Q: What does BEEF-vdW give for Li4SrSb2 (space group R-3m)?
A: The average volume per atom is 23.4 Å^3/atom.

Q: What does r²SCAN give for C54-titanium disilicide?
A: The average volume per atom is 14.0 Å^3/atom.
In experiments on it, the volume is 14.14 Å³/atom (diffraction).

Task: estimate the r2SCAN0 result for CdHg5Te6 (space group P31m).
Answer: average volume per atom 34.5 Å^3/atom

Q: What does vdW-DF-C09 give for Ba4SbCl5 (space group Immm)?
A: The average volume per atom is 36.4 Å^3/atom.

Q: What does PBEsol give for ScAlN2 (space group I41/amd) (at 8 GPa)?
A: The average volume per atom is 9.6 Å^3/atom.

Task: estimate the MACE-MPA-0 (machine-learned potential) result for TlCd2BO3BrCl (space group R3).
Answer: average volume per atom 26.9 Å^3/atom

Task: estimate the vdW-DF2 result for Ag2CdGeSe3Te (space group Cm) (biaxially strained by +1.6% in the (010) plane).
Answer: average volume per atom 32.1 Å^3/atom

Task: estimate the PET-MAD-S 1.6 (machine-learned potential) result for Al2NP (space group Pmn21) (at 3 GPa).
Answer: average volume per atom 14.3 Å^3/atom

Task: estimate the SevenNet-l3i5 (machine-learned potential) result for ZnO2 (space group Pa-3) (-4.5% biaxial strain in the (001) plane).
Answer: average volume per atom 9.7 Å^3/atom

Q: What does PBEsol give for VMo2SiC4 (space group P3m1)?
A: The average volume per atom is 11.6 Å^3/atom.

Task: estimate the LDA result for SrNi2Ge (space group P63/mmc).
Answer: average volume per atom 18.1 Å^3/atom

Q: What does r²SCAN give for La2PtGa (space group P4/mmm)?
A: The average volume per atom is 25.7 Å^3/atom.

Task: estimate the MACE-MPA-0 (machine-learned potential) result for CaCdAl8O14 (space group C2).
Answer: average volume per atom 12.7 Å^3/atom

Task: estimate the PBEsol result for MgHfIrZn (space group F-43m).
Answer: average volume per atom 16.3 Å^3/atom

Q: What does vdW-DF2 give for Hf3TaRh2 (space group P4/mmm)?
A: The average volume per atom is 19.4 Å^3/atom.

Task: estimate the PBEsol result for cadmium selenide (space group R3m).
Answer: average volume per atom 28.1 Å^3/atom
As measured, CdSe (P63mc) has a volume of 28.05 Å³/atom (diffraction).

Task: estimate the MACE-MPA-0 (machine-learned potential) result for K2CaIBr3 (space group Cm) (+1% uniaxial strain along [010]).
Answer: average volume per atom 36.8 Å^3/atom

Q: What does LDA give for barium oxide (space group F-43m)?
A: The average volume per atom is 24.3 Å^3/atom.

Q: What does PET-OMAD-S (machine-learned potential) give for SrLuCuS3 (space group Cmcm)?
A: The average volume per atom is 20.4 Å^3/atom.
Experimentally, it has a volume of 21.15 Å³/atom (298 K, diffraction).

Q: What does HSE06 give for Ta2Co (space group I4/mcm) (-2% biaxial strain in the (001) plane)?
A: The average volume per atom is 14.8 Å^3/atom.
In the lab, unstrained Ta2Co (I4/mcm) shows a volume of 15.49 Å³/atom (diffraction).

Q: What does vdW-DF-C09 give for LaPt3Al2 (space group P6/mmm)?
A: The average volume per atom is 18.0 Å^3/atom.

Task: estimate the r2SCAN+SOC result for PbSnSSe (space group R3m) (under 1.5 GPa pressure).
Answer: average volume per atom 26.1 Å^3/atom

Q: What does LDA give for ScBiAl2O6 (space group R3)?
A: The average volume per atom is 10.0 Å^3/atom.

Q: What does PBEsol give for V2Os (space group P-3m1)?
A: The average volume per atom is 13.1 Å^3/atom.

Task: estimate the SCAN+rVV10 result for TiWN2 (space group Pmm2).
Answer: average volume per atom 9.8 Å^3/atom

Q: What does PBEsol give for BaSc2S2Se2 (space group Cccm)?
A: The average volume per atom is 28.9 Å^3/atom.

Task: estimate the HSE06 result for CuAuIn (space group Imma).
Answer: average volume per atom 19.5 Å^3/atom

Task: estimate the HSE06 result for ScSb3Ga4O12 (space group P2).
Answer: average volume per atom 13.1 Å^3/atom

Q: What does PET-MAD-S 1.6 (machine-learned potential) give for CsCdTlCl6 (space group P312)?
A: The average volume per atom is 34.8 Å^3/atom.

Task: estimate the r2SCAN+D3(BJ)-ATM result for Ba2Lu2O5 (space group Ima2).
Answer: average volume per atom 17.7 Å^3/atom

Task: estimate the LDA result for NbNiGe (space group P63mc).
Answer: average volume per atom 14.0 Å^3/atom

Q: What does PET-OMat-S (machine-learned potential) give for WAg2Ni (space group P4/mmm)?
A: The average volume per atom is 15.6 Å^3/atom.